First-principles data

| Formula | Space group | System | observed | Theory | Result |
|---|---|---|---|---|---|
| hexagonal magnesium diboride | - | P = 6 GPa | MgB2 (P6/mmm) at ambient pressure: volume 9.68 Å³/atom (diffraction) | PBE | volume 9.2 Å³ per atom |
| AlSc2Zn | P4/mmm | - | - | PBEsol | density of states N(E) averaged over approximately EF ± 0.2 eV 0.633 states/eV per atom; avg. Fermi velocity vF 3.227 10⁵ m/s |
| Pd2PtSi4Ti | Pm | uniaxial strain ε = -2% along [010] | - | PBE | computed band gap 0.00 eV |
| silver(I) bromide | - | sheet | - | PBEsol | computed band gap 1.80 eV |